DFT results

TmHg in Pm3̄m was studied in LDA, where its mean atomic volume equals 23.6 Å³/atom. In the lab, TmHg (Pm-3m) shows a volume of 23.96 Å³/atom (diffraction).
Within SevenNet-l3i5 (machine-learned potential), Bi₄AsO₄Br in C2/m is found to have a mean atomic volume of 20.3 Å³/atom.